Measurements on Nb3Sb (Pm-3n) find a volume of 18.19 Å³/atom (diffraction). We ran DFT (PBE) on Cr3Si-type Nb₃Sb and found that its cell volume per atom is 18.6 A^3/atom.

Experiment gives AlSb (F-43m) a volume of 28.86 Å³/atom (diffraction). We ran DFT (PBE) on AlSb [Pa-3, No. 205] and found that its cell volume per atom is 27.8 A^3/atom.

When Hf₂Mo₂CN [Cmmm, No. 65] ((010) plane strained biaxially by +2%) is calculated with MACE-MPA-0 (machine-learned potential), the cell volume per atom is 14.5 A^3/atom.

We ran r2SCAN+rVV10 on scacchite (MnCl₂) (remark: not the ground state) and found that its cell volume per atom is 22.6 A^3/atom.

When CsKH₆HfO₆ [R3, No. 146] is calculated with r2SCAN meta-GGA, the cell volume per atom is 11.7 A^3/atom.

We ran rev-vdW-DF2 on GeBi₂Se₂Te₂ [R3m, No. 160] and found that its cell volume per atom is 29.9 A^3/atom.

We ran PET-OMat-S (machine-learned potential) on Ni₂ZnPb [Fm-3m, No. 225] and found that its cell volume per atom is 14.8 A^3/atom.

When Ga₃O₄ [Fd-3m, No. 227] is calculated with r2SCAN meta-GGA, the cell volume per atom is 10.9 A^3/atom.

When MgY₂Te₄ [P-6m2, No. 187] ((0001) plane strained biaxially by +2%) is calculated with DFT (PBE), the cell volume per atom is 42.0 A^3/atom.

When Li2CuBi [Fm-3m] is calculated with vdW-DF-cx, the cell volume per atom is 16.7 A^3/atom.

When Li₂CuAlAs₂ [R3m, No. 160] (pressure: 2.5 GPa) is calculated with PET-OMat-S (machine-learned potential), the cell volume per atom is 16.5 A^3/atom.

We ran GFN1-xTB (tight binding) on ordered WS₁.₅Se₀.₅ [P3m1, No. 156] and found that its cell volume per atom is 17.4 A^3/atom.